Calculated properties

Crystal  Space group  Case  experiment  Method  Remark  Result
ZrSSe  -  2D form  -  revTPSS  -  ionization potential 5.94 eV
Ga6P4SbAs  Pm  -1.2% biaxial strain in the (001) plane  -  MACE-MPA-0 (machine-learned potential)  -  volume 22.3 Å³ per atom
SnSi2C3  P63mc, no. 186  -  -  PBEsol  -  elastic constant C13 61.79 GPa; elastic constant C33 459.8 GPa; elastic constant C44 107.8 GPa; Poisson's ratio (Hill average) 0.207; Vickers hardness (empirical estimate) 20.19 GPa; longitudinal speed of sound in a polycrystal 8.674 km/s
Ba2ZnN2  I4/mmm, no. 139  -3% biaxial strain in the (100) plane, other dimensions held  -  MACE-MPA-0 (machine-learned potential)  -  lowest optical phonon at the zone centre (negative if imaginary) 74.17 cm⁻¹
iron(II) oxide  I-4m2, no. 119  -  FeO (wüstite, Fm-3m): density 5.7 g/cm³  LDA  -  lattice constant a 3.107 Å; lattice constant c 4.225 Å; density 5.850 g/cm³; mean distance to the nearest neighbour 1.879 Å; shortest distance from Fe to its first shell of neighbours 1.879 Å; longest distance from Fe to its first shell of neighbours 1.879 Å
Sr2TiMoS6  I4/m, no. 87  -  -  MACE-MPA-0 (machine-learned potential)  -  bulk modulus 72 GPa
lead hafnate  Pbam, no. 55  +0.5% uniaxial strain along [010]  unstrained PbHfO3 (Pbam): volume 13.97 Å³/atom (diffraction)  CHGNet 0.3.0 (machine-learned potential)  -  volume 14.3 Å³ per atom
GeSi4C5  I-4m2, no. 119  on the lattice of PbSi4C5  -  PET-MAD-S 1.6+D3(BJ) (machine-learned potential)  -  bulk modulus 147 GPa
InGaAl2O6  R3, no. 146  +0.8% biaxial strain in the (0001) plane  -  HSE06@PBE  -  computed smallest direct gap 4.406 eV
Mn2Co3Ni3  P-4m2, no. 115  -  -  PBEsol  -  density 9.184 g/cm³; mean distance to the nearest neighbour 2.440 Å; lattice constant a 3.486 Å; lattice constant c 6.887 Å; mean distance from the Mn site to its 12 nearest neighbours 2.455 Å
Ag2TaNbO6  P4/m, no. 83  -  -  PBE  -  mean electron effective mass 0.41 electron masses
SnSiC2  P3m1, no. 156  -  -  MACE-MPA-0 (machine-learned potential)  without LO-TO splitting  highest zone-center phonon frequency 763 cm⁻¹
TiBiFe2O6  R3  +3% biaxial strain in the (0001) plane  -  PBEsol  -  volume 11.5 Å³ per atom
orthorhombic CaCl2  Pnnm  -1% biaxial strain in the (100) plane  -  MACE-MPA-0 (machine-learned potential)  doubtful  energy relative to the unstrained cell 0.473 meV/atom; mean in-plane stress, positive in tension -0.249 GPa
indium antimonide  -  -1% uniaxial strain along [001]  unstrained InSb (zinc blende, F-43m): highest zone-centre phonon 180 cm⁻¹ (Raman spectroscopy)  PBE+D3(BJ)  without LO-TO splitting  highest zone-center phonon frequency 174 cm⁻¹
CaCu5  P6/mmm, no. 191  +0.5% biaxial strain in the (0001) plane  unstrained CaCu5 (CaCu5 type, P6/mmm): a = 5.1, c = 4.1 Å  r2SCAN  -  lattice constant a 5.095 Å; lattice constant c 3.971 Å; density 6.655 g/cm³; mean distance to the nearest neighbour 2.549 Å; shortest distance from Ca to its first shell of neighbours 2.941 Å; longest distance from Ca to its first shell of neighbours 3.230 Å
Ti4MoC5  R-3m, no. 166  +1% uniaxial strain along [0001]  -  PBE  -  mean transverse strain -0.220 %
SiPN3  Amm2  -  -  PBE  doubtful  formation energy -0.57 eV per atom
ZrTiV4Si12  P2, no. 3  +0.75% shear strain between [100] and [010]  -  r2SCAN  -  density of states within about 0.4 eV of the Fermi level 0.335 states/eV per atom; energy relative to the unstrained cell 0.292 meV/atom; shear stress 0.936 GPa
KNaH2Te2  Pm  +2.4% uniaxial strain along [010]  -  HSE06@PBE  -  computed smallest direct gap 2.872 eV
Sr2HfSnO6  P4/m, no. 83  -  -  PBE  doubtful  mean electron effective mass 0.45 electron masses
Fe3Pt2Ni3  P-4m2, no. 115  -  -  PBE  -  formation energy -0.15 eV per atom
TaMo3S8  Pmm2, no. 25  -2.4% uniaxial strain along [001]  -  r2SCAN  -  computed band gap 0.00 eV
NbSTe  P-6m2, no. 187  -  -  optB88-vdW  -  density of states within about 0.2 eV of the Fermi level 1.115 states/eV per atom
MgCoO2  Pmn21, no. 31  +2% biaxial strain in the (010) plane  -  PBEsol  -  lattice constant a 3.294 Å; lattice constant b 5.472 Å; lattice constant c 5.210 Å; density 4.075 g/cm³; mean distance to the nearest neighbour 1.962 Å; shortest distance from O to its first shell of neighbours 1.957 Å
Ba2SnZrO6  P4/mmm, no. 123  -  -  PBEsol  -  lowest optical phonon at the zone centre (negative if imaginary) 87.22 cm⁻¹
Au6GaAlF12  R-3m  at 20 GPa  -  HSE06@PBE  -  computed band gap 1.43 eV
Au2Mg  I4/mmm, no. 139  -  -  MACE-MPA-0 (machine-learned potential)  -  formation energy -0.48 eV per atom
In2GaAlAs4  Pmm2  -1.6% biaxial strain in the (100) plane  -  HSE06  -  computed smallest direct gap 1.162 eV
Pd2Ni2GeSi  P-6, no. 174  +1.8% shear strain between [0001] and [1-100]  -  PBE  -  computed band gap 0.00 eV
Sr3Ru2O7  I4/mmm  -  volume 12.96 Å³/atom (diffraction)  SevenNet-l3i5 (machine-learned potential)  -  volume 13.6 Å³ per atom
Si8C7Ge  Pm, no. 6  -  -  PBEsol  -  shortest distance from C to its first shell of neighbours 1.853 Å; longest distance from C to its first shell of neighbours 2.010 Å